DFT results

crystal	symmetry	case	method	remark	result	experiment
W2SeTe3	P3m1	biaxially strained by -2.4% in the (0001) plane, cell otherwise fixed	HSE06@PBE	-	computed min. direct gap 1.469 eV	-
tetragonal perovskite SrHfO3	-	-	SevenNet-0 (machine-learned potential)	-	average volume per atom 13.9 A^3/atom	-
BaPbSn2O6	Amm2	using the SrPbSn2O6 cell parameters	PBE	-	computed min. direct gap 1.750 eV	-
Al2AsP	P3m1	-	PET-OMat-S (machine-learned potential)	-	bulk elastic modulus 75 GPa	-
rutile-type CoF2	-	-3.6% (001) biaxial strain	r2SCAN	-	net spin moment 0.00 μ_B/atom	-
In3Al3As2Sb4	Cm	+2.25% [001] uniaxial strain, lateral dimensions fixed	PBE	-	average nearest-neighbor distance 2.689 Å; minimum distance from Al to its nearest neighbors 2.617 Å; longest Al–neighbour distance in the first coordination sphere 2.819 Å	-
FePt3Ni2	Pmmm	+1.5% (001) biaxial strain	PBE	doubtful	net spin moment 0.91 μ_B/atom	-
zincblende CdSe	-	-	PET-OMat-S (machine-learned potential)	-	bulk elastic modulus 44 GPa	CdSe (wurtzite, P63mc): bulk modulus 53 GPa
cubic BaTiO3	-	-1.6% uniaxial strain parallel to [110]	PBE	without LO-TO splitting	top zone-centre optical mode 467 cm^-1	unstrained BaTiO3 (tetragonal perovskite, P4mm): highest zone-centre phonon 520 cm⁻¹ (powder, 300 K, Raman spectroscopy)
BaSrIn2O5	Cc	+0.5% uniaxial strain parallel to [100]	SevenNet-0 (machine-learned potential)	-	E(ε) − E(0) 0.114 meV/atom; uniaxial stress (tension positive) 0.439 GPa	-
Mo3ReSe8	Pmm2	on the lattice of Mo3ReS8	r2SCAN+rVV10	-	electronic density of states near the Fermi level (within about 0.4 eV) 0.216 states/eV per atom	-
GaAlN2	P3m1	-	PBEsol	-	average volume per atom 10.9 A^3/atom	-